First-principles data

HgLiP (space group F-43m, #216) / PBEsol / longitudinal speed of sound in a polycrystal: 3.893 km/s / transverse speed of sound in a polycrystal: 2.229 km/s / elastic Debye temperature: 278.4 K
B6Ti2V (space group R-3m, #166) / PBEsol / longitudinal speed of sound in a polycrystal: 11.39 km/s / transverse speed of sound in a polycrystal: 7.364 km/s / elastic Debye temperature: 1197 K
CsCl-type CsI (space group Pm-3m, #221) / PET-OMAD-S (machine-learned potential) / longitudinal speed of sound in a polycrystal: 2.203 km/s / transverse speed of sound in a polycrystal: 1.311 km/s / elastic Debye temperature: 120.9 K; vs measured: longitudinal speed of sound = 2.225 km/s (CsCl type, 286 K, Hill average of single-crystal elastic constants, ultrasonic pulse), transverse speed of sound = 1.267 km/s (CsCl structure, polycrystal, derived from elastic constants and density, VRH average), Debye temperature = 126 K (CsCl structure, 298 K, from elastic constants)
MgO2Zn (space group P-6m2, #187), +1% uniaxial strain along [1-100] / PBEsol / longitudinal speed of sound in a polycrystal: 6.848 km/s / transverse speed of sound in a polycrystal: 3.391 km/s / elastic Debye temperature: 506.6 K
rock-salt OSr (space group Fm-3m, #225) / r2SCAN / longitudinal speed of sound in a polycrystal: 5.907 km/s / transverse speed of sound in a polycrystal: 3.477 km/s / elastic Debye temperature: 443.8 K; vs measured: longitudinal speed of sound = 5.674 km/s (300 K, Hill average of single-crystal elastic constants), transverse speed of sound = 3.49 km/s (240 K, Hill average of single-crystal elastic constants), Debye temperature = 446 K (rock salt, calorimetric, from very high temperature heat capacity)
layered alpha-AlLiO2, -0.8% biaxial strain in the (11-20) plane / PBEsol / longitudinal speed of sound in a polycrystal: 9.442 km/s / transverse speed of sound in a polycrystal: 5.734 km/s / elastic Debye temperature: 944.9 K; vs measured: unstrained AlLiO2 (phase not stated): Debye temperature = 676 K (calorimetric, low-temperature heat capacity)
Mg2SiSe4 (space group Fd-3m) / PET-OMAD-S+D3(BJ) (machine-learned potential) / longitudinal speed of sound in a polycrystal: 5.097 km/s / transverse speed of sound in a polycrystal: 2.844 km/s / elastic Debye temperature: 340.7 K
cubic Mg2Si / PBEsol / longitudinal speed of sound in a polycrystal: 7.673 km/s / transverse speed of sound in a polycrystal: 4.817 km/s / elastic Debye temperature: 572.0 K; vs measured: Debye temperature = 578 K (from elastic constants, from measured elastic constants)
B32 LiZn / PET-OMAD-S (machine-learned potential) / longitudinal speed of sound in a polycrystal: 4.409 km/s / transverse speed of sound in a polycrystal: 2.528 km/s / elastic Debye temperature: 348.0 K
rock-salt MgS (space group Fm-3m, #225), +1.5% shear strain between [110] and [001] / PBEsol / longitudinal speed of sound in a polycrystal: 7.495 km/s / transverse speed of sound in a polycrystal: 4.517 km/s / elastic Debye temperature: 574.1 K
delta′-Al3Li / PET-OMAD-S (machine-learned potential) / longitudinal speed of sound in a polycrystal: 7.115 km/s / transverse speed of sound in a polycrystal: 4.285 km/s / elastic Debye temperature: 560.0 K
Zr2ScB6 (space group R-3m) / PBEsol / longitudinal speed of sound in a polycrystal: 10.06 km/s / transverse speed of sound in a polycrystal: 6.581 km/s / elastic Debye temperature: 996.4 K
Nb2TaTi (space group Fm-3m, #225) / PET-MAD-S 1.6 (machine-learned potential) / longitudinal speed of sound in a polycrystal: 3.965 km/s / transverse speed of sound in a polycrystal: 1.424 km/s / elastic Debye temperature: 184.2 K
AsGa4N3 (space group P-43m, #215) / PET-OMAD-S (machine-learned potential) / longitudinal speed of sound in a polycrystal: 6.121 km/s / transverse speed of sound in a polycrystal: 3.372 km/s / elastic Debye temperature: 466.0 K
B6Sr (space group Pm-3m, #221) / PET-OMAD-S (machine-learned potential) / longitudinal speed of sound in a polycrystal: 9.078 km/s / transverse speed of sound in a polycrystal: 5.778 km/s / elastic Debye temperature: 866.6 K; vs measured: Debye temperature = 889 K
B2NP (space group P-4m2, #115), -0.5% biaxial strain in the (001) plane / PBEsol / longitudinal speed of sound in a polycrystal: 12.75 km/s / transverse speed of sound in a polycrystal: 8.120 km/s / elastic Debye temperature: 1304 K
rock-salt BrRb (space group Fm-3m, #225) / PET-OMAD-S (machine-learned potential) / longitudinal speed of sound in a polycrystal: 2.506 km/s / transverse speed of sound in a polycrystal: 1.408 km/s / elastic Debye temperature: 136.3 K; vs measured: longitudinal speed of sound = 2.591 km/s (isotropic speed), transverse speed of sound = 1.4 km/s (at 298 K), Debye temperature = 130 K (calorimetric, fit at T near theta/2)
AlGaN2 (space group R3m, #160), +1% uniaxial strain along [1-100] / PBEsol / longitudinal speed of sound in a polycrystal: 8.488 km/s / transverse speed of sound in a polycrystal: 4.854 km/s / elastic Debye temperature: 722.0 K
Heusler Pd2SnY / PET-OMAD-S (machine-learned potential) / longitudinal speed of sound in a polycrystal: 4.031 km/s / transverse speed of sound in a polycrystal: 1.704 km/s / elastic Debye temperature: 216.1 K; vs measured: Debye temperature = 210 K (cubic L21 Heusler, ceramic, calorimetric, relaxation calorimetry)
ZnO (space group F-43m), +3% biaxial strain in the (111) plane / PBEsol / longitudinal speed of sound in a polycrystal: 5.693 km/s / transverse speed of sound in a polycrystal: 2.767 km/s / elastic Debye temperature: 402.4 K; vs measured: unstrained ZnO (P63mc): longitudinal speed of sound = 6.33 km/s, transverse speed of sound = 2.72 km/s, Debye temperature = 415 K
OSZr (space group P213, #198) / PET-OMAD-S (machine-learned potential) / longitudinal speed of sound in a polycrystal: 6.365 km/s / transverse speed of sound in a polycrystal: 3.193 km/s / elastic Debye temperature: 430.2 K
AuCu2 (space group Fd-3m) / PET-OMAD-S (machine-learned potential) / longitudinal speed of sound in a polycrystal: 3.981 km/s / transverse speed of sound in a polycrystal: 1.765 km/s / elastic Debye temperature: 251.6 K
fcc Ir (space group Fm-3m) / SevenNet-l3i5 (machine-learned potential) / longitudinal speed of sound in a polycrystal: 4.859 km/s / transverse speed of sound in a polycrystal: 2.365 km/s / elastic Debye temperature: 324.0 K; vs measured: longitudinal speed of sound = 5.38 km/s (298 K), transverse speed of sound = 3.14 km/s (cubic, 0 K), Debye temperature = 425 K (fcc, 0 K)
GeMg2O6Si (space group R3, #146) / PBEsol / longitudinal speed of sound in a polycrystal: 8.784 km/s / transverse speed of sound in a polycrystal: 5.048 km/s / elastic Debye temperature: 793.8 K
Al4PSb3 (space group P-43m, #215) / PBEsol / longitudinal speed of sound in a polycrystal: 5.138 km/s / transverse speed of sound in a polycrystal: 2.873 km/s / elastic Debye temperature: 318.7 K
BaPb3Se4 (space group Pm-3m) / PBEsol / longitudinal speed of sound in a polycrystal: 3.333 km/s / transverse speed of sound in a polycrystal: 1.832 km/s / elastic Debye temperature: 195.3 K
YGaN2 (space group P3m1), -1.5% biaxial strain in the (11-20) plane / PBEsol / longitudinal speed of sound in a polycrystal: 5.855 km/s / transverse speed of sound in a polycrystal: 2.605 km/s / elastic Debye temperature: 359.6 K
zinc-blende GaSb (space group F-43m, #216) / PBEsol / longitudinal speed of sound in a polycrystal: 4.078 km/s / transverse speed of sound in a polycrystal: 2.353 km/s / elastic Debye temperature: 254.3 K; vs measured: longitudinal speed of sound = 4.3 km/s, transverse speed of sound = 2.52 km/s, Debye temperature = 265.5 K (sphalerite, from elastic constants, from elastic moduli, at 0 K)
half-Heusler GePtTi (space group F-43m, #216), at 12 GPa / PET-OMAD-S (machine-learned potential) / longitudinal speed of sound in a polycrystal: 5.285 km/s / transverse speed of sound in a polycrystal: 2.437 km/s / elastic Debye temperature: 323.1 K
B2 CuSc / PET-OMAD-S (machine-learned potential) / longitudinal speed of sound in a polycrystal: 5.152 km/s / transverse speed of sound in a polycrystal: 2.733 km/s / elastic Debye temperature: 357.0 K
antifluorite Na2Te, -3% uniaxial strain along [001] / PBEsol / longitudinal speed of sound in a polycrystal: 3.453 km/s / transverse speed of sound in a polycrystal: 1.931 km/s / elastic Debye temperature: 202.9 K
B1 FRb / PET-OMAD-S (machine-learned potential) / longitudinal speed of sound in a polycrystal: 3.513 km/s / transverse speed of sound in a polycrystal: 1.949 km/s / elastic Debye temperature: 230.3 K; vs measured: longitudinal speed of sound = 3.42 km/s (rock salt, polycrystal), transverse speed of sound = 1.828 km/s (rock salt, 295 K, Hill average of single-crystal constants, ultrasonic pulse), Debye temperature = 212 K (NaCl structure, 298 K, from elastic constants)